Calculated properties

Q: What does r²SCAN+rVV10 give for trigonal Ti3SeBr7 in P3m1, no. 156?
A: The V/N is 25.9 A^3/atom.

Task: estimate the r2SCAN result for monoclinic Sr2Fe3O6Cl in P21, no. 4.
Answer: V/N 18.8 A^3/atom

Task: estimate the r2SCAN result for CsLi3(N3)4 in C2/m.
Answer: V/N 15.0 A^3/atom

Task: estimate the HSE06 result for rhombohedral LiLu2NbO6 in R3, no. 146.
Answer: V/N 12.7 A^3/atom

Q: What does r²SCAN+D4 give for triclinic (C4H8O2)(C2I4) in P-1, no. 2?
A: The V/N is 16.6 A^3/atom.

Q: What does rev-vdW-DF2 give for trigonal GeAs4Te7 in P-3m1, no. 164?
A: The V/N is 27.9 A^3/atom.

Task: estimate the PBE result for tetragonal Eu4MnS5 in I4/m, no. 87.
Answer: V/N 23.5 A^3/atom

Q: What does r²SCAN+rVV10 give for β-divanadium nitride?
A: The V/N is 10.3 A^3/atom.

Q: What does r²SCAN+rVV10 give for hexagonal NiTa3S6 in P6322, no. 182?
A: The V/N is 17.0 A^3/atom.

Task: estimate the PBE result for CoCl2 in Pbca.
Answer: V/N 23.1 A^3/atom
In experiments on CoCl2 (R-3m), the volume is 21.09 Å³/atom (diffraction).

Q: What does r2SCAN give for hexagonal Hf9Re4Se in P63/mmc, no. 194?
A: The V/N is 19.8 A^3/atom.

Task: estimate the r2SCAN result for cubic LuPt2 in Fd-3m, no. 227.
Answer: V/N 18.1 A^3/atom

Q: What does r2SCAN give for AgBaYTe3 in Cmcm?
A: The V/N is 32.8 A^3/atom.
In experiments on it, the volume is 31.42 Å³/atom (diffraction).

Task: estimate the HSE06 result for LaZnNS in P63mc.
Answer: V/N 19.5 A^3/atom

Task: estimate the PBE result for cubic beryllium diboride in F-43m, no. 216.
Answer: V/N 6.7 A^3/atom

Task: estimate the PBE result for MgPdSn in Pnma.
Answer: V/N 20.1 A^3/atom

Q: What does HSE06 give for CsCl-type cesium hydride in Pm-3m, no. 221?
A: The V/N is 28.1 A^3/atom.
Measurements on CsH (Fm-3m) find a volume of 32.40 Å³/atom (diffraction).

Q: What does r²SCAN+rVV10 give for orthorhombic BaNbO2N in Pmc21, no. 26?
A: The V/N is 14.2 A^3/atom.

Task: estimate the r2SCAN result for tetragonal KLi2AlH6 in I4/mmm, no. 139.
Answer: V/N 12.8 A^3/atom

Q: What does r2SCAN give for trigonal BiOsTcO6 in P-31c, no. 163?
A: The V/N is 13.1 A^3/atom.

Task: estimate the r2SCAN result for cubic RbKTc2Cl6 in Fm-3m, no. 225.
Answer: V/N 28.0 A^3/atom

Q: What does r2SCAN give for monoclinic Cr3O5 in C2/c, no. 15?
A: The V/N is 9.8 A^3/atom.

Task: estimate the r²SCAN+rVV10 result for rhombohedral Ni3Be2Sb2 in R-3m, no. 166 (spin-restricted).
Answer: V/N 15.2 A^3/atom

Q: What does r2SCAN give for rhombohedral Na4CdP2 in R-3m, no. 166?
A: The V/N is 26.3 A^3/atom.

Q: What does r²SCAN+U give for Li4Ti2V3O9 in C2/m?
A: The V/N is 9.0 A^3/atom.

Task: estimate the r2SCAN result for monoclinic NaGa2H7 in P21/c, no. 14.
Answer: V/N 15.7 A^3/atom

Q: What does r²SCAN+U give for rhombohedral AgCoF3 in R-3c, no. 167?
A: The V/N is 12.6 A^3/atom.

Task: estimate the r2SCAN result for Ba2Ca(BO3)2 in C2/m.
Answer: V/N 13.8 A^3/atom
In experiments on it, the volume is 13.76 Å³/atom (diffraction).

Task: estimate the PBE result for ilmenite CdTiO3 in R-3.
Answer: V/N 12.2 A^3/atom
Experimentally, it has a volume of 11.85 Å³/atom (diffraction).

Task: estimate the r2SCAN result for rhombohedral CaGeN2 in R-3m, no. 166.
Answer: V/N 11.2 A^3/atom

Task: estimate the HSE06 result for K4ZrO4 in P-43m.
Answer: V/N 20.1 A^3/atom

Q: What does r2SCAN give for tetragonal Ti2SiO5 in I41/amd, no. 141?
A: The V/N is 11.6 A^3/atom.